Simulation summary

Q: What does hybrid DFT (HSE06) give for ZnGe4P2 (I4_1/amd)?
A: The computed minimum direct band gap is 0.12 eV.

Q: What does DFT (r2SCAN) give for the (311) surface of Li2Ga (Cmcm)?
A: The surface energy is 0.77 J m⁻².

Task: estimate the DFT (LDA) result for Os3WSc2 (P6_3/mmc).
Answer: magnetic moment per atom 0.00 μB per atom

Task: estimate the G0W0@r2SCAN result for Cs6Rb2HfSnO8 (P21) (start: r²SCAN).
Answer: lowest direct r2SCAN+G0W0 bandgap 4.91 eV and r2SCAN-based G0W0 direct–fundamental gap difference 0.06 eV

Task: estimate the DFT (r2SCAN) result for Ga4BaTe7 (Pmn2_1).
Answer: bulk modulus K 18 GPa

Task: estimate the r2SCAN+U result for AlScB2O6 (C2/c) (no spin).
Answer: average volume per atom 8.1 Å^3/atom

Q: What does r2SCAN+U give for ScAl2MoO6 (P-3m1)?
A: The density ρ is 4.62 g/cm³ and the E_hull (compound itself excluded from the hull) is 20 meV atom⁻¹.

Task: estimate the DFT (r2SCAN) result for cubic RuSe2.
Answer: bulk modulus K 149 GPa

Q: What does r2SCAN+rVV10 give for the (001) surface plane of ordered Mg0.25Zn0.75Te (I-42m)?
A: The surface energy is 0.52 J m⁻².

Q: What does hybrid DFT (HSE06) give for Bi3CaGe3Sb5O24 (P3)?
A: The computed minimum direct band gap is 3.88 eV.

Q: What does DFT (r2SCAN) give for Sc8O7N (R-3m)?
A: The magnetic moment per atom is 0.00 μB per atom.

Task: estimate the phonons alone in r2SCAN, at 300 K result for SrC3Cl (P2_1/m) (spin-orbit: if heavy).
Answer: phonon contribution to the electrical resistivity at 300 K at the r2SCAN level, with any spin-orbit coupling (SOC) correction included 13.28 μΩ cm and electron λ_mfp (300 K, r2SCAN, any SOC correction applied) 21.7 nm

Task: estimate the DFT (r2SCAN) result for Al4Ba (I4/mmm).
Answer: bulk modulus K 54 GPa

Task: estimate the DFT (r2SCAN) result for Mg3SbN (Pm-3m).
Answer: average volume per atom 16.4 Å^3/atom

Task: estimate the DFT (r2SCAN) result for Ni6CuO12 (I4_1/amd).
Answer: bulk modulus K 133 GPa

Task: estimate the hybrid DFT (HSE06) result for NbTl3S4 (I-43m).
Answer: computed bandgap energy 3.13 eV
As measured, it has an optical gap of 2.5 eV (optical transmittance edge).

Q: What does r2SCAN+rVV10 give for the (1-10) surface plane of RbCs3Te3S3 (P1)?
A: The surface energy is 0.26 J m⁻².

Q: What does DFT (r2SCAN) give for the (100) surface plane of Ag2Tl2TeS (P2_1/m)?
A: The VBM depth below vacuum is 4.28 eV.

Q: What does DFT (r2SCAN) give for KBaSr2Ca4Nb8O24 (Pmmm)?
A: The bulk modulus K is 184 GPa.

Task: estimate the r2SCAN+U result for V2CaO4 (P2_1/c).
Answer: density ρ 4.61 g/cm³ and E_hull (compound itself excluded from the hull) -72 meV atom⁻¹

Q: What does DFT (r2SCAN) give for ReW3Sc (R3m)?
A: The G is 119 GPa and the elastic modulus is 309 GPa.

Q: What does DFT (r2SCAN) give for the (100) surface plane of neighborite (MgNaF3)?
A: The surface energy is 0.81 J m⁻².

Task: estimate the DFT (r2SCAN) result for PbPtTi6 (Pmna).
Answer: average volume per atom 17.1 Å^3/atom

Q: What does DFT (r2SCAN) give for Pt2Ta (Immm)?
A: The average volume per atom is 15.8 Å^3/atom.
Experimentally, Pt2Ta (Cmcm) has a volume of 15.90 Å³/atom (diffraction).